Calculated properties

At the GGA-PBE level, CsRbCl2 (P-3m1) (remark: without LO-TO splitting) shows a maximum zone-center phonon frequency (no LO-TO splitting) of 138 cm^-1.

According to GGA-PBE, the magnesium zinc sulfide Mg3ZnS4 (#221) (under biaxial strain of -2.25% in the (001) plane, other dimensions fixed) (remark: without LO-TO splitting) has a maximum zone-center phonon frequency (no LO-TO splitting) of 349 cm^-1.

At the GGA-PBEsol level, MnFe intermetallic (#123) (remark: doubtful; without LO-TO splitting) shows a maximum zone-center phonon frequency (no LO-TO splitting) of 170 cm^-1.

According to SevenNet-0 (machine-learned potential), FeNi intermetallic (#221) (at the lattice parameters of FePd) (remark: without LO-TO splitting) has a maximum zone-center phonon frequency (no LO-TO splitting) of 147 cm^-1.

At the rigid-ion Morse (force field) level, the magnesium zinc oxide Mg2Zn3O5 (#160) (remark: without LO-TO splitting) shows a maximum zone-center phonon frequency (no LO-TO splitting) of 710 cm^-1.

According to DFT-LDA, the cadmium mercury zinc sulfide CdHgZnS3 (#156) (-3.6% (0001) biaxial strain) (remark: without LO-TO splitting) has a maximum zone-center phonon frequency (no LO-TO splitting) of 353 cm^-1.

At the MACE-MPA-0 (machine-learned potential) level, rhombohedral germanium monotelluride (remark: without LO-TO splitting) shows a maximum zone-center phonon frequency (no LO-TO splitting) of 140 cm^-1. Experimentally, it has a highest zone-centre phonon of 127 cm⁻¹ (rhombohedral ferroelectric, Raman scattering).

According to GGA-PBE, L12 Ni3Pt (#221) (remark: without LO-TO splitting) has a maximum zone-center phonon frequency (no LO-TO splitting) of 246 cm^-1.

At the GGA-PBE level, the scandium indium nitride ScIn3N4 (#221) ([111] axis strained by +2.4%, remaining dimensions unchanged) (remark: without LO-TO splitting) shows a maximum zone-center phonon frequency (no LO-TO splitting) of 453 cm^-1.

At the GGA-PBE level, the scandium yttrium nitride ScYN2 (#123) (remark: without LO-TO splitting) shows a maximum zone-center phonon frequency (no LO-TO splitting) of 512 cm^-1.

At the CHGNet 0.3.0 (machine-learned potential) level, SnGeO4 (#65) (+3% (010) biaxial strain) (remark: without LO-TO splitting) shows a maximum zone-center phonon frequency (no LO-TO splitting) of 693 cm^-1.

According to PBE+D3(BJ), Al2NP (P-6m2) (remark: without LO-TO splitting) has a maximum zone-center phonon frequency (no LO-TO splitting) of 715 cm^-1.

According to GGA-PBEsol, the calcium strontium tin oxide CaSrSn2O6 (#123) (remark: without LO-TO splitting) has a maximum zone-center phonon frequency (no LO-TO splitting) of 810 cm^-1.

According to PET-MAD-S 1.6+D3(BJ) (machine-learned potential), NaLiSb2F12 (R-3m) (remark: without LO-TO splitting) has a maximum zone-center phonon frequency (no LO-TO splitting) of 709 cm^-1.

At the PET-OMat-S (machine-learned potential) level, half-Heusler LuPtBi (remark: without LO-TO splitting) shows a maximum zone-center phonon frequency (no LO-TO splitting) of 119 cm^-1.

According to MACE-MPA-0 (machine-learned potential), the lutetium ruthenium cobalt carbide Lu2RuCoC2 (#47) (remark: without LO-TO splitting) has a maximum zone-center phonon frequency (no LO-TO splitting) of 857 cm^-1.

At the GGA-PBE level, a 2D form of molybdenum rhenium sulfide MoReS4 (in-plane strain: +0.8%, biaxial) (remark: without LO-TO splitting) shows a maximum zone-center phonon frequency (no LO-TO splitting) of 410 cm^-1.

According to MACE-MPA-0+D3(BJ) (machine-learned potential), HfZrGe2O8 (#35) (remark: without LO-TO splitting) has a maximum zone-center phonon frequency (no LO-TO splitting) of 785 cm^-1.

At the PET-OMat-S (machine-learned potential) level, Mg3ZnO4 (C2/m) (+1% biaxial strain in the (001) plane) (remark: without LO-TO splitting) shows a maximum zone-center phonon frequency (no LO-TO splitting) of 531 cm^-1.

At the GGA-PBEsol level, cubic Cs3AlF6 (Fm-3m) (remark: without LO-TO splitting) shows a maximum zone-center phonon frequency (no LO-TO splitting) of 548 cm^-1.

At the PET-OMAD-S (machine-learned potential) level, ZrTiN2 (P4/mmm) (-1.6% biaxial strain in the (001) plane) (remark: without LO-TO splitting) shows a maximum zone-center phonon frequency (no LO-TO splitting) of 623 cm^-1.

At the PET-OMat-S (machine-learned potential) level, the silver gold antimonide AgAu4Sb (#187) (remark: without LO-TO splitting) shows a maximum zone-center phonon frequency (no LO-TO splitting) of 133 cm^-1.

At the PET-OMat-S (machine-learned potential) level, GeSi4C5 (#8) (remark: without LO-TO splitting) shows a maximum zone-center phonon frequency (no LO-TO splitting) of 955 cm^-1.

According to GGA-PBEsol, WC-type molybdenum monophosphide (+1.2% (0001) biaxial strain) (remark: without LO-TO splitting) has a maximum zone-center phonon frequency (no LO-TO splitting) of 406 cm^-1. In experiments on unstrained MoP (P-6m2), the highest zone-centre phonon is 409 cm⁻¹ (single crystal, Raman at room temperature).

According to Tersoff (force field), SiGe (#156) (+2.4% (0001) biaxial strain) (remark: without LO-TO splitting) has a maximum zone-center phonon frequency (no LO-TO splitting) of 473 cm^-1. Experimentally, Si0.5Ge0.5 (diamond-type random alloy, Fd-3m) has a highest zone-centre phonon of 490 cm⁻¹ (film, 300 K, Raman scattering).

At the revPBE+D3(BJ) level, Hg5Se4Te (#119) (remark: without LO-TO splitting) shows a maximum zone-center phonon frequency (no LO-TO splitting) of 170 cm^-1.

According to vdW-DF-cx, the magnesium cadmium zinc oxide MgCdZn2O4 (#38) (under uniaxial strain of +1.6% in the [010] direction) (remark: without LO-TO splitting) has a maximum zone-center phonon frequency (no LO-TO splitting) of 583 cm^-1.

At the GGA-PBEsol level, RuAl2 intermetallic (#164) (at the lattice parameters of CoAl2) (remark: doubtful: differences from other cells or methods may come from unequal k-meshes, smearings or other settings; without LO-TO splitting) shows a maximum zone-center phonon frequency (no LO-TO splitting) of 423 cm^-1.

According to SevenNet-0 (machine-learned potential), Bi2PtSnO6 (R-3) (remark: without LO-TO splitting) has a maximum zone-center phonon frequency (no LO-TO splitting) of 494 cm^-1.

At the GGA-PBE level, gray tin (elemental tin) (remark: without LO-TO splitting) shows a maximum zone-center phonon frequency (no LO-TO splitting) of 176 cm^-1. Experiment gives Sn (alpha-Sn, diamond structure, Fd-3m) a highest zone-centre phonon of 197 cm⁻¹ (film, Raman spectroscopy).

At the GGA-PBEsol level, barium boride (#221) (under biaxial strain of +3% in the (111) plane, other dimensions fixed) (remark: doubtful; without LO-TO splitting) shows a maximum zone-center phonon frequency (no LO-TO splitting) of 1033 cm^-1.

According to PET-OMat-S (machine-learned potential), the rubidium silver bromide RbAgBr2 (#164) (remark: without LO-TO splitting) has a maximum zone-center phonon frequency (no LO-TO splitting) of 109 cm^-1.